Computed values

| formula | symmetry | case | functional | result | observed |
|---|---|---|---|---|---|
| sanguite (potassium copper trichloride) | P21/c, #14 | - | r2SCAN | maximum magnetic moment on an individual atom 0.58 Bohr magnetons; net magnetization 0.00 T; energy gain of the FM state over the most stable alternative spin configuration -4 meV per magnetic atom | - |
| orthorhombic In2Ti3TeO12 | Cmm2, #35 | - | r2SCAN | V/N 11.4 A^3/atom | - |
| monoclinic CsFeSe2 | C2/c, #15 | - | HSE06 | calculated band-gap energy 2.27 eV | - |
| rhombohedral arsenic telluride | R3c, #161 | - | rev-vdW-DF2 | net spin moment 0.00 μB/atom | - |
| Li3EuCu5 | R-3m | - | r2SCAN | V/N 15.6 A^3/atom | - |
| trigonal SnBi2 | P-3m1, #164 | - | r2SCAN | V/N 38.0 A^3/atom | - |
| YCu2 | Fmmm | no spin | r2SCAN | V/N 17.9 A^3/atom | YCu2 (Imma): volume 18.07 Å³/atom (diffraction) |
| tetragonal RbY2H6 | I4/mmm, #139 | - | PBE | V/N 14.5 A^3/atom | - |
| cubic Ag3TaS4 | P-43m, #215 | - | r2SCAN+rVV10 | ΔEf -0.52 eV per atom | - |
| tetragonal ordered Na0.5Li0.5Cl | P4/nmm, #129 | - | r2SCAN0 | ΔEf -2.04 eV per atom | - |
| tetragonal Mn2Au | I4/mmm, #139 | - | r2SCAN | V/N 15.6 A^3/atom | volume 15.76 Å³/atom (diffraction) |
| Ca3PCl3 perovskite | - | - | G0W0 from r2SCAN | smallest direct energy gap from single-shot GW with r²SCAN orbitals and eigenvalues 3.88 eV; lowest direct bandgap relative to the fundamental bandgap (one-shot GW from r2SCAN) 0.00 eV | - |
| triclinic Mn4AsCl5 | P-1, #2 | - | r2SCAN+U+rVV10 | crystal density 3.36 g/cm3; ΔE vs. competing phases 40 meV/atom | - |
| tetragonal BaRh2AsP | I4mm, #107 | - | r2SCAN | calculated band-gap energy 0.00 eV | - |
| trigonal Cs3Pr2AuTe4 | P-3m1, #164 | - | PBE | crystal density 5.26 g/cm3; ΔE vs. competing phases 52 meV/atom | - |
| AlB2-type tungsten diboride | - | - | PBE | ΔEf -0.08 eV per atom | - |
| HfTiMo4 | F-43m | - | PBE | compression modulus 194 GPa | - |
| monoclinic NaPbSbTe3 | Cm, #8 | - | HSE06 | calculated direct gap Eg^dir 0.94 eV | - |
| Al(CN2)(NH2) | I212121 | - | PBE | crystal density 1.21 g/cm3; ΔE vs. competing phases 30 meV/atom; atomization energy per atom 5.01 eV per atom | - |
| tetragonal Tl2HgGeS4 | I-42m, #121 | - | HSE06+D3 | net spin moment 0.00 μB/atom | - |
| orthorhombic BaBe4O5 | Pmn21, #31 | - | r2SCAN | crystal density 3.73 g/cm3; ΔE vs. competing phases 53 meV/atom; atomization energy per atom 6.04 eV per atom | - |
| alpha-silver gallium oxide | - | - | r2SCAN | crystal density 7.27 g/cm3; ΔE vs. competing phases -63 meV/atom; atomization energy per atom 4.27 eV per atom | - |
| monoclinic CsLaTiO4 | P21, #4 | - | HSE06 | calculated direct gap Eg^dir 5.46 eV; crystal density 4.15 g/cm3; ΔE vs. competing phases 52 meV/atom | - |
| YAcNb2O8 | I-4 | - | r2SCAN | r2SCAN electronic dielectric constant 4.23 | - |
| cubic V13Al3 | Pm-3m, #221 | - | r2SCAN | V/N 14.1 A^3/atom | - |
| tetragonal NiFeF6 | P4/mmm, #123 | - | r2SCAN+U | ΔEf -2.18 eV per atom | - |
| trigonal AlGeSbO6 | P312, #149 | - | r2SCAN | elastic shear modulus 157.7 GPa; elastic modulus (E) 390 GPa | - |
| trigonal NbV2Cl6 | P-31c, #163 | - | r2SCAN+U+rVV10 | ΔEf -1.43 eV per atom | - |
| monoclinic KNb(AsO4)2 | C2/c, #15 | - | r2SCAN+rVV10 | ΔEf -1.96 eV per atom | - |
| monoclinic Cd3C2O5(CO3)2 | C2, #5 | - | r2SCAN | net spin moment 0.00 μB/atom | - |
| CoVF9 | P1 | - | r2SCAN+U | ΔEf -2.25 eV per atom | - |
| Ba2Si | Pnma | - | r2SCAN+rVV10 | ΔEf -0.47 eV per atom | formation enthalpy -107 kJ/mol, or -0.371 eV/atom (powder, Knudsen effusion vapour pressures) |